According to MACE-MPA-0 (machine-learned potential), L12 Ni₃Mn (Pm-3m) (remark: without LO-TO splitting) has a highest zone-center phonon of 264 cm-1.

At the PBE level, NiZnInAs (P3m1) (remark: without LO-TO splitting) shows a highest zone-center phonon of 227 cm-1.

At the PET-MAD-S 1.6+D3(BJ) (machine-learned potential) level, hexagonal ZnTe (P6₃mc) (remark: without LO-TO splitting) shows a highest zone-center phonon of 186 cm-1. When ZnTe (F-43m) is measured, the highest zone-centre phonon is 176.8 cm⁻¹ (inelastic neutron scattering at room temperature).

According to PET-OMat-S (machine-learned potential), NaCrSe2 (R-3m) (remark: without LO-TO splitting) has a highest zone-center phonon of 255 cm-1.

According to MACE-MPA-0 (machine-learned potential), ordered WRuGe₀.₅Si₃.₅ (Pm) (remark: without LO-TO splitting) has a highest zone-center phonon of 356 cm-1.

At the PET-OMat-S+D3(BJ) (machine-learned potential) level, 1T-SnSe2 (P-3m1) (-2.25% uniaxial strain along [1-100]) (remark: without LO-TO splitting) shows a highest zone-center phonon of 249 cm-1.

According to rVV10, ordered W₀.₅Mo₀.₅S₀.₅Te₁.₅ (P3m1) (under uniaxial strain of +2% in the [1-100] direction) (remark: without LO-TO splitting) has a highest zone-center phonon of 356 cm-1.

According to PBE, fluorite-type SrCl₂ (Fm-3m) ((001) biaxial strain, ε = +1%) (remark: without LO-TO splitting) has a highest zone-center phonon of 173 cm-1.

At the r²SCAN+rVV10 level, 2H-WTe₂ (remark: without LO-TO splitting) shows a highest zone-center phonon of 246 cm-1.

According to PBEsol, Mg2ZnO3 (P-3m1) (-1.5% uniaxial strain along [0001]) (remark: without LO-TO splitting) has a highest zone-center phonon of 619 cm-1.

According to PBE, ZrNbN₂ (P4/mmm) ((001) biaxial strain, ε = +3.6%) (remark: without LO-TO splitting) has a highest zone-center phonon of 509 cm-1.

At the r²SCAN+rVV10 level, NbW3Se8 (P-6m2) (+1% biaxial strain in the (0001) plane) (remark: without LO-TO splitting) shows a highest zone-center phonon of 317 cm-1.

According to GFN1-xTB (tight binding), a sheet of TiS₂ (remark: without LO-TO splitting) has a highest zone-center phonon of 307 cm-1.

According to PBE, a sheet of ZrSnS4 (remark: without LO-TO splitting) has a highest zone-center phonon of 336 cm-1.

At the PBE level, HCdOCl (P6₃mc) ([11-20] axis strained by +2.4%, remaining dimensions unchanged) (remark: without LO-TO splitting) shows a highest zone-center phonon of 3645 cm-1.

At the MACE-MPA-0 (machine-learned potential) level, ordered Cd₀.₅Hg₀.₅S (P-4m2) (remark: without LO-TO splitting) shows a highest zone-center phonon of 255 cm-1.

According to PET-OMat-S (machine-learned potential), Pd2GeSi (P21) (remark: without LO-TO splitting) has a highest zone-center phonon of 324 cm-1.

At the PBEsol level, CoP₄ (Immm) (remark: without LO-TO splitting) shows a highest zone-center phonon of 364 cm-1.

According to MACE-MPA-0 (machine-learned potential), MnGeO₃ (R3c) (remark: without LO-TO splitting) has a highest zone-center phonon of 640 cm-1.

At the PBEsol level, NbAs (I4₁md) (remark: without LO-TO splitting) shows a highest zone-center phonon of 272 cm-1. Measurements on it find a highest zone-centre phonon of 268 cm⁻¹ (at room temperature, by Raman spectroscopy, on a single crystal).

At the PBEsol level, α-CsPbI₃ (under an applied pressure of 2 GPa) (remark: without LO-TO splitting) shows a highest zone-center phonon of 113 cm-1.

At the PBEsol level, HfLu (P-6m2) (remark: without LO-TO splitting) shows a highest zone-center phonon of 123 cm-1.

According to PET-MAD-S 1.6 (machine-learned potential), PdPtCo₂O₄ (P2/m) (remark: without LO-TO splitting) has a highest zone-center phonon of 720 cm-1.

At the PBE level, SrPbHf₂O₆ (P4/mmm) (remark: without LO-TO splitting) shows a highest zone-center phonon of 757 cm-1.

According to PET-OMAD-S (machine-learned potential), MgZn5Se6 (Pmm2) (remark: without LO-TO splitting) has a highest zone-center phonon of 300 cm-1.

According to PBEsol, Li₂SbNbO₆ (R-3) ([0001] axis strained by +1.5%, remaining dimensions unchanged) (remark: without LO-TO splitting) has a highest zone-center phonon of 818 cm-1.

At the LDA level, MgAuP (P-62m) (remark: without LO-TO splitting) shows a highest zone-center phonon of 329 cm-1.

At the PBE level, ordered NaTa₀.₅Nb₀.₅O₃ (R3) (remark: without LO-TO splitting) shows a highest zone-center phonon of 766 cm-1.

At the PET-OMAD-S (machine-learned potential) level, GeSi₂ (P3m1) ((11-20) biaxial strain, ε = -0.8%) (remark: without LO-TO splitting) shows a highest zone-center phonon of 487 cm-1.

At the PBE level, NaFeN (P6₃mc) ((10-10) biaxial strain, ε = +1%) (remark: without LO-TO splitting) shows a highest zone-center phonon of 665 cm-1.

According to RPBE+D3, NaSrIn₃P₄ (P-43m) (remark: without LO-TO splitting) has a highest zone-center phonon of 354 cm-1.

At the PBEsol level, hcp Li (P6₃/mmc) (+3.6% equibiaxial strain in (11-20), other strain components zero) (remark: without LO-TO splitting) shows a highest zone-center phonon of 283 cm-1.